Simulation summary

Task: estimate the DFT (PBE) result for a w-BN(11-20) slab (P63mc) (6.4 Å thick film).
Answer: electron affinity (EA) 2.73 eV
As measured, BN (cubic, F-43m) has an electron affinity of -0.3 eV.

Q: What does r²SCAN+rVV10 give for the (010) surface of TiIrSi2 (Pmc21) (14.0 Å film)?
A: The work function φ is 4.79 eV.

Q: What does DFT (PBEsol) give for tetragonal ordered Hf0.5Zr0.5NbO4 (I-42m)?
A: The atomic volume is 10.6 A^3/atom.

Task: estimate the PBE+D3(BJ) result for a rutile GeO2(1 0 0) slab (P42/mnm) (6.7 Å thick film).
Answer: electron affinity (EA) 6.27 eV

Task: estimate the DFT (PBE) result for rhombohedral ordered In0.5AlGa0.5O3 (R3).
Answer: formation energy -2.31 eV atom⁻¹

Q: What does r²SCAN+D3(BJ) give for a sheet of CNH6F (R3m) (3 layers) (remark: doubtful)?
A: The electron affinity (EA) is 6.63 eV.

Q: What does HSE06@PBE give for Ga2TeSe (P3m1)?
A: The calculated smallest direct gap is 0.746 eV.
As measured, GaTe0.5Se0.5 (alloy, monoclinic, C2/m) has a band gap of 1.8 eV (nanostructure, photoluminescence).

Q: What does DFT-LDA give for substitutional Ag on the Cd site in cubic perovskite CsCdF3 (Pm-3m) (1 in every 7 substituted)?
A: The net μ_spin per cell is 1 μB and the largest on-site spin moment is 0.498 μB.

Task: estimate the DFT (PBE) result for a monoclinic ordered Hf0.5Zr0.5N(0 1 0) slab (C2/m) (8.1 Å thick film).
Answer: work function φ 3.33 eV

Task: estimate the r2SCAN meta-GGA result for an A-type Lu2O3(0001) slab (P-3m1) (17.3 Å thick film).
Answer: electron affinity (EA) 2.35 eV
As measured, Lu2O3 (Ia-3) has an electron affinity of 2 eV.

Task: estimate the HSE06 hybrid DFT result for a monoclinic In3PAsSb(0 1 0) slab (Cm) (8.7 Å thick film).
Answer: calculated smallest direct gap 1.679 eV

Q: What does DFT (PBEsol) give for trigonal CsKGeF6 (P3m1) (remark: doubtful)?
A: The c-axis lattice parameter is 5.224 Å and the Cs–neighbour distance averaged over the 12 closest atoms is 3.137 Å.

Q: What does MACE-MPA-0 (machine-learned potential) give for the (11-20) surface of PbSnSeTe (R3m) (6.7 Å film)?
A: The surface energy γ is 0.33 J m⁻².

Task: estimate the DFT (PBE) result for trigonal ordered Sn0.5Ge0.25Si0.25 (P3m1) (remark: doubtful).
Answer: density of electronic states g(E) within roughly 0.4 eV on either side of the Fermi level 0.143 states/eV per atom

Task: estimate the DFT (PBEsol) result for Br substituting for Se in a sheet of TiSSe (8.33% Br).
Answer: density of electronic states g(E) within roughly 0.4 eV on either side of the Fermi level 0.288 states/eV per atom

Q: What does PBE+D3 give for tetragonal BeCdSn2P4 (I-4)?
A: The calculated smallest direct gap is 0.859 eV.